Simulation summary

Compound	Symmetry	System	Theory	Remark	Calculated minimum vertical band gap [eV]	expt.
FeAs2	Pnnm	-	PBE	-	0.494	-
monoclinic magnesium metagermanate	C2/m, monoclinic	at the lattice parameters of MgSiO3	r²SCAN+D3(BJ)	-	3.802	unstrained MgGeO3 (Pbca): optical gap 5.68 eV (polycrystal, 295 K, diffuse reflectance)
tetragonal AsLiN4NaP	I-4, tetragonal	[001] axis strained uniaxially by +0.75%	LAK	-	5.234	-
trigonal Al3AsP2	P3m1, trigonal	+1.12% [11-20]/[1-100] shear strain	HSE06@PBE	-	3.180	-
trigonal Al2GaN4Sc	P3m1, trigonal	-	PBE	-	3.014	-
monoclinic sodium hydrosulfide	P2_1/m, monoclinic	+1.8% [001]/[010] shear strain	HSE06	-	4.454	-
rhombohedral Ga2SeTe	R3m, rhombohedral	-	PBE+D3(BJ)	-	0.294	GaTe0.5Se0.5 (alloy, monoclinic, C2/m): band gap 1.8 eV (nanostructure, photoluminescence)
orthorhombic As2K2Ni	Cmcm, orthorhombic	(100) biaxial strain, ε = +2.4%	PW91	-	0.304	-
clausthalite (lead selenide)	-	-	GW (G0W0@PBE)	-	0.606	smallest direct gap 0.29 eV (rocksalt, 300 K)
monoclinic Cu7InO4	C2/m, monoclinic	(100) biaxial strain, ε = -1%	PBE	-	0.470	-
monoclinic FeRuSe2Te2	P2/m, monoclinic	(100) biaxial strain, ε = +1.5%	revPBE	doubtful: the gap is so narrow that the bands may be crossed or inverted	0.558	-
monoclinic Al2GaInSe6	Cm, monoclinic	-	r2SCAN	-	1.817	-
In2YAlN4	P3m1	-	mBJ	-	1.730	-
tetragonal LaO6Pb2Ta	P4/mmm, tetragonal	-	r2SCAN	-	0.342	-
orthorhombic BaO6PbZr2	Pmm2, orthorhombic	-	HSE06@PBE	-	5.066	-
orthorhombic InN4Sc3	Cmmm, orthorhombic	+2% strain along [001], no Poisson relaxation	HSEsol	-	1.754	-
monoclinic F8GaK4Li	C2/m, monoclinic	-	HSE06@PBE	-	6.886	-
WMo3S8	Pmm2	+1.6% biaxial strain in the (001) plane	HSE06@PBE	-	1.999	-
monoclinic Bi2Cl8Hg3S2	C2/m, monoclinic	(001) biaxial strain, ε = -3%	PBE+D3	-	3.170	unstrained Bi2Cl8Hg3S2 (C2/m): optical gap 3.26 eV (at an unstated temperature, by optical measurement)
Al2PAs	P3m1	-	PBE	-	1.850	-
paraelectric lithium niobate	-	(0001) biaxial strain, ε = -3%	rev-vdW-DF2	-	2.662	unstrained LiNbO3 (R3c): smallest direct gap 4.12 eV (optical absorption)
rhombohedral Al2HfO6Sn	R3, rhombohedral	-	HSE06@PBE	-	4.080	-
CdZnO2	P-4m2	+2.4% biaxial strain in the (001) plane	HSE06	-	1.498	-
orthorhombic Al4As3Sb	Pmm2, orthorhombic	(100) biaxial strain, ε = -0.8%	PBEsol0	-	2.310	-
GaAlAsSb	Pm	-	LAK	-	0.424	-
cubic INa3S	Pm-3m, cubic	R32 starting configuration	HSE06	-	3.475	-
cubic Sb2Te3Y4	P-43m, cubic	-	r²SCANh	-	0.457	-
monoclinic hafnium tetrachloride	P2/c, monoclinic	[001] axis strained uniaxially by -1%	HSE06@PBE	-	5.498	-
trigonal Al2InP3	P3m1, trigonal	at the lattice parameters of InAl2As3	GW (G0W0@PBE)	-	1.681	-
trigonal C4Si3Sn	P3m1, trigonal	(0001) biaxial strain, ε = +1%	HSE06@PBE	-	3.589	-
ZnSnSeTe	P-6m2	-	HSEsol	-	0.927	-
cubic ruthenium diselenide	Pa-3, cubic	-	LDA	doubtful: the gap is so narrow that the bands may be crossed or inverted	0.398	-